Crystal & Space group & Case & Functional & Remark & Result & lab value \\
\hline
Mg2SSe & Pmmn & - & HSE06@PBE & - & theoretical energy band gap 2.9 eV & - \\
Hf$_{3}$ScC$_{2}$S$_{2}$ & P3m1 & - & r2SCAN & - & V/N 15 A^3/atom & - \\
WCo2Ni & P4/mmm & - & HSE06 & doubtful: the average over energy may be far from the value at the Fermi level itself, and can even change the other way & DOS near E$_{F}$ (about ±0.2 eV) 0.221 states/eV per atom & - \\
Fe$_{4}$V$_{3}$ & I4/mmm & (001) biaxial strain, ε = +2% & PBEsol & doubtful & magnetic moment per atom 0.9 μB per atom & - \\
Ti$_{3}$SrO$_{7}$ & P2$_{1}$/m & +2% [100] uniaxial strain & evGW0@r2SCAN & - & theoretical minimum direct band gap 5.207 eV & - \\
Sr3Mg2P4 & C2/m & - & PET-OMat-S (machine-learned potential) & - & V/N 25 A^3/atom & - \\
Pb4SnSe3Te2 & R3m & -0.75% biaxial strain in the (11-20) plane & PET-OMat-S (machine-learned potential) & - & V/N 31 A^3/atom & - \\
SnPb$_{2}$SiP$_{4}$ & I-4 & - & HSE06 & - & theoretical minimum direct band gap 0.788 eV; harmonic average of the effective mass of holes over crystal directions 0.435 mₑ & - \\
Al$_{7}$P$_{2}$As$_{3}$Bi$_{2}$ & R3m & (0001) biaxial strain, ε = +1.6% & r2SCAN & - & V/N 25 A^3/atom & - \\
Ti3GaC & Pm-3m & +3% biaxial strain in the (001) plane, other dimensions held & r2SCAN+SOC & - & DOS near E$_{F}$ (about ±0.2 eV) 0.655 states/eV per atom; elastic strain energy 30.81 meV atom⁻¹; average in-plane stress (tensile positive) 10.74 GPa & - \\
InAu$_{2}$Co$_{2}$Sb & P-6m2 & - & RPA@PBEsol & doubtful: it includes the strain energy of another functional's geometry & formation energy from the elements 0.2 eV atom⁻¹ & - \\
PdHfZr$_{2}$Si$_{4}$ & Pm & +3.6% [100] uniaxial strain & MACE-MPA-0 (machine-learned potential) & - & elastic strain energy 7.998 meV atom⁻¹; uniaxial normal stress (compression negative) 3.777 GPa & - \\
ZnCaSiGeN$_{4}$ & I-4 & (001) in-plane biaxial strain of +2%, no out-of-plane cell relaxation & PBEsol & - & theoretical minimum direct band gap 2.226 eV & - \\
InGaSb2 & P-4m2 & - & PBEsol & - & V/N 25 A^3/atom & - \\
CuAl2-type Sn$_{2}$Fe & - & (001) biaxial strain, ε = -1.6% & PET-OMat-S (machine-learned potential) & - & V/N 19 A^3/atom & unstrained Sn2Fe (I4/mcm): volume 18.97 Å³/atom (diffraction) \\
WAg2Co & Cmcm & - & MACE-MPA-0 (machine-learned potential) & - & minimum optical phonon frequency ω$_{min}$ at the Γ point (imaginary modes negative) -77.30 cm-1 & - \\